## Mg5 Ni1 Si3 Zn1 in P3m1, #156, NSP calculation
r²SCAN results
atomic volume: 18.7 Å³/atom

## Cl6 Cr1 Rb2 Sn1 in I4/m, #87
r2SCAN+U+rVV10 results
atomic volume: 28.2 Å³/atom

## BaGeF6 in R-3m
GGA-PBE results
atomic volume: 27.6 Å³/atom

## Ba2 S6 Sb2 Sn1 in P-3, #147
r²SCAN results
atomic volume: 30.1 Å³/atom

## Nb1 Ni2 Se3 in P21/m, #11
r2SCAN+rVV10 results
atomic volume: 19.2 Å³/atom

## B1 Ge1 Li1 O4 in I-4, #82
r²SCAN results
atomic volume: 10.0 Å³/atom
measured: volume 9.99 Å³/atom (diffraction)

## RbMgFeF6 in Ima2
r2SCAN+U results
atomic volume: 15.3 Å³/atom

## orthorhombic perovskite bismuth indate in Pna21, #33
HSE06+D3 results
atomic volume: 13.7 Å³/atom
measured: volume 13.99 Å³/atom (diffraction)

## Bi1 O4 Yb1 in I41/a, #88
HSE results
atomic volume: 12.8 Å³/atom

## F4 Li1 Ru1 in P21/c, #14
r²SCAN results
atomic volume: 11.1 Å³/atom

## Mn3 Ni2 O8 in R3m, #160
r²SCAN results
atomic volume: 10.5 Å³/atom

## Na6AgCl8 in I4/mmm
r²SCAN results
atomic volume: 23.3 Å³/atom

## Bi2 Hf3 S12 Sc2 in P1, #1
r2SCAN+rVV10 results
atomic volume: 23.7 Å³/atom

## Cl3 O9 P5 in Cm, #8
r2SCAN+D4 results
atomic volume: 18.6 Å³/atom

## zirconium nitride iodide in P-3m1, #164
r2SCAN+rVV10 results
atomic volume: 22.0 Å³/atom

## Sr2ScRuO6 in P21/c
r2SCAN+rVV10 results
atomic volume: 12.6 Å³/atom

## Cu2 Mg1 S2 in P-3m1, #164
GGA-PBE results
atomic volume: 15.8 Å³/atom

## Al3 Hf9 Re2 in P63/mmc, #194
r²SCAN results
atomic volume: 19.7 Å³/atom

## B19 MoRh
r²SCAN results
atomic volume: 14.5 Å³/atom

## Co1 Cr1 H1 O6 Te1 in Pc, #7
r2SCAN+U results
atomic volume: 9.9 Å³/atom

## ordered LaI2.25Br0.75 in Pmm2, #25
r2SCAN+rVV10 results
atomic volume: 37.6 Å³/atom

## Mn1 Ni1 Y1 in Cmcm, #63
r²SCAN results
atomic volume: 17.2 Å³/atom

## As2 K2 Pt1 in Cmcm, #63
optB86b-vdW results
atomic volume: 27.5 Å³/atom

## Na1 P1 S3 in Cc, #9
HSE results
atomic volume: 25.2 Å³/atom

## Rb2HgGeO4 in I-4
r2SCANh results
atomic volume: 17.9 Å³/atom

## CeRu2Zn5 in Immm
r²SCAN results
atomic volume: 16.5 Å³/atom

## Ca1 Li1 O4 V1 in Imma, #74
r2SCAN+U results
atomic volume: 12.1 Å³/atom

## ordered W0.5Mo0.5O3 in P4mm, #99
r²SCAN results
atomic volume: 14.0 Å³/atom

## LaAuSn in P63mc
r²SCAN results
atomic volume: 29.2 Å³/atom

## Lu2Co15Ni2 in R-3m
r²SCAN results
atomic volume: 12.3 Å³/atom

## Tl2Cd2Te3 in Cmc21
r2SCAN+rVV10 results
atomic volume: 34.2 Å³/atom

## La1 O4 Sr1 V1 in C2, #5
r2SCAN+U results
atomic volume: 13.6 Å³/atom